DFT results

Task: estimate the r²SCAN result for Ba3Y2O6 in #139.
Answer: electronic permittivity by r2SCAN 3.86

Task: estimate the r²SCAN result for Ba3Cd2Sb2Te2 in #166.
Answer: electronic permittivity by r2SCAN 8.85

Task: estimate the r²SCAN result for Na2SrP4O12 in #125.
Answer: electronic permittivity by r2SCAN 2.46

Task: estimate the r²SCAN result for Lu3GaO6 in #36.
Answer: electronic permittivity by r2SCAN 3.95

Q: What does r²SCAN give for B2 cesium bromide?
A: The electronic permittivity by r2SCAN is 2.95.
When it is measured, the electronic permittivity is 2.78 (CsCl structure, 290 K).

Q: What does r²SCAN give for LiMgBN2 in #119?
A: The electronic permittivity by r2SCAN is 2.99.

Task: estimate the r²SCAN result for lutetium oxysulfide in #164.
Answer: electronic permittivity by r2SCAN 4.90

Task: estimate the r²SCAN result for anticotunnite lithia.
Answer: electronic permittivity by r2SCAN 2.87
Experimentally, Li2O (Fm-3m) has an electronic permittivity of 2.68 (infrared reflectivity).

Task: estimate the r²SCAN result for Li3AuC4 in C2/m.
Answer: electronic permittivity by r2SCAN 3.93

Q: What does r²SCAN give for BaMgSnS4 in #40?
A: The electronic permittivity by r2SCAN is 4.49.

Q: What does r²SCAN give for cubic perovskite cesium calcium fluoride?
A: The electronic permittivity by r2SCAN is 2.27.

Q: What does r²SCAN give for BaHg2F6 in P-6?
A: The electronic permittivity by r2SCAN is 3.29.

Task: estimate the r²SCAN result for K2BeICl3 in P21.
Answer: electronic permittivity by r2SCAN 2.51

Q: What does r²SCAN give for silver tantalate in #63?
A: The electronic permittivity by r2SCAN is 5.49.

Task: estimate the r²SCAN result for Na2SiO3 in Cmc21.
Answer: electronic permittivity by r2SCAN 2.33

Q: What does r²SCAN give for calcium orthotellurate in #148?
A: The electronic permittivity by r2SCAN is 3.21.